Computed values

With r2SCAN, we obtain for monoclinic NbO4Y a formation energy of -3.47 eV/atom.
With PET-OMAD-S (machine-learned potential), we obtain for cubic Ba2CaO6Se (Fm-3m) a shear modulus (Hill average) of 71.81 GPa, a Young's modulus (Hill average) of 179.1 GPa, an elastic constant C11 of 217.9 GPa, an elastic constant C12 of 67.93 GPa, an elastic constant C44 of 69.76 GPa and a Poisson's ratio (Hill average) of 0.247.
Calculations on orthorhombic FeNi9V2 (Immm) with r2SCAN yield a mean distance from Fe to its 12 nearest neighbours of 2.495 Å.
With PBEsol, we obtain for tetragonal HfMnSc2 (P4/mmm) a calculated band gap of 0.00 eV.
Calculations on tetragonal Al4NiZn (I4_1/amd) with LDA yield a density of states within about 0.4 eV of the Fermi level of 0.303 states/eV per atom.
Calculations on zinc-blende BeSe (-1.2% (111) biaxial strain) with r2SCAN (remark: without LO-TO splitting) yield a highest zone-center phonon of 511 cm-1. Measurements on BeSe (F-43m) find a highest zone-centre phonon of 501 cm⁻¹ (film, Raman scattering).
With PBEsol, we obtain for monoclinic CoGe3Y2 (Cm) a volume of 18.5 Å³/atom.
With r2SCAN, we obtain for tetragonal AuCa2Sn (P4/mmm) a density of states within about 0.2 eV of the Fermi level of 0.409 states/eV per atom, a Drude plasma energy (mean over directions) of 5.711 eV, a Drude plasma energy (in the basal plane) of 6.562 eV, a Drude plasma energy (along c) of 3.421 eV, a resistivity times mean free path, ρλ (mean over directions) of 14.19 10⁻¹⁶ Ω m² and a resistivity times mean free path, ρλ (in the basal plane) of 10.70 10⁻¹⁶ Ω m².
Calculations on hexagonal AlCuHf (P-6m2) with optB88-vdW yield a formation energy of -0.35 eV/atom.
Calculations on Mg3Be3Se4Te2 (P3m1) (on the lattice of Cd3Be3Se4Te2) with r²SCANh yield a calculated smallest direct gap of 2.296 eV.
With OFR2, we obtain for tetragonal Al2Y (I4/mmm) a density of states within about 0.2 eV of the Fermi level of 0.689 states/eV per atom and a mean Fermi velocity of 5.291 10⁵ m/s.
Calculations on tetragonal ordered Ge0.25Si0.75 (P-4m2) (under uniaxial strain of +2.4% in the [100] direction, other dimensions fixed) with PBEsol yield a calculated band gap of 0.25 eV.
With BEEF-vdW, we obtain for hexagonal OZr a density of states within about 0.2 eV of the Fermi level of 0.041 states/eV per atom.
With HSEsol, we obtain for orthorhombic IrPtRhTi (Pmmm) a density of states within about 0.4 eV of the Fermi level of 0.321 states/eV per atom and an energy of mixing from TiIrPt2 and TiIrRh2 in the P4/mmm structure of -56.57 meV/atom.
With mTASK, we obtain for tetragonal Ge2O8TaY (I-4m2) a calculated smallest direct gap of 5.154 eV.
Calculations on trigonal BrO6PtRb (P312) (constrained to the RbPtO6I lattice) with CAM-B3LYP yield a calculated band gap of 5.58 eV.